Calculated properties

Q: What does PBEsol give for a nanosheet of Sn<sub>4</sub>S<sub>5</sub>Se<sub>3</sub> (both in-plane lattice constants changed by +2.4%)?
A: The energy relative to the unstrained cell is 10.98 meV/atom and the mean in-plane stress, positive in tension is 1.879 N/m.

Task: estimate the PET-OMat-S (machine-learned potential) result for Ag [#229].
Answer: volume 17.9 Å³ per atom
As measured, Ag (Fm-3m) has a volume of 16.87 Å³/atom (diffraction).

Q: What does PBE give for WPtSi [#38]?
A: The density is 15.01 g/cm³, the mean distance to the nearest neighbour is 2.470 Å, the lattice constant a is 7.837 Å, the lattice constant b is 5.151 Å, the lattice constant c is 8.921 Å and the mean distance from the Pt site to its first shell of neighbours is 2.690 Å.

Q: What does PET-OMAD-S (machine-learned potential) give for Ca<sub>2</sub>HgH<sub>6</sub> [#139] (remark: without LO-TO splitting)?
A: The highest zone-center phonon is 1283 cm⁻¹.

Task: estimate the PBEsol result for Fe<sub>3</sub>CoPt<sub>3</sub>Ni<sub>5</sub> [#25] (+3% biaxial strain parallel to (001)).
Answer: density of states within about 0.4 eV of the Fermi level 0.922 states/eV per atom, spin polarisation near the Fermi level -53.93 %, largest spin moment on one atom 2.969 μB, energy relative to the unstrained cell 18.56 meV/atom and mean in-plane stress, positive in tension 7.620 GPa

Task: estimate the PBE result for Fe [#225].
Answer: volume 10.3 Å³ per atom
When Fe (Im-3m) is measured, the volume is 11.73 Å³/atom (diffraction).

Q: What does HSE06@PBE give for GaAlSb<sub>2</sub> [#156]?
A: The theoretical smallest direct gap is 0.731 eV.

Q: What does PBE give for Pb4SSe2Te [R3m] (-1% biaxial strain in the (0001) plane)?
A: The volume is 30.2 Å³ per atom.

Q: What does PBE give for LaScNb<sub>2</sub>O<sub>8</sub> [#82] (+1.5% axial strain in the [001] direction) (remark: doubtful)?
A: The hole mass (harmonic mean over directions) is 1.730 m_e.

Task: estimate the rSCAN result for Sn<sub>2</sub>SbNbO<sub>6</sub> [#123].
Answer: density of states within about 0.2 eV of the Fermi level 0.218 states/eV per atom

Q: What does PBE+D3(BJ) give for SnMgO2 [Cm]?
A: The electron effective mass is 0.45 electron masses.

Q: What does MS2 give for MoHfCN [#123]?
A: The volume is 11.0 Å³ per atom.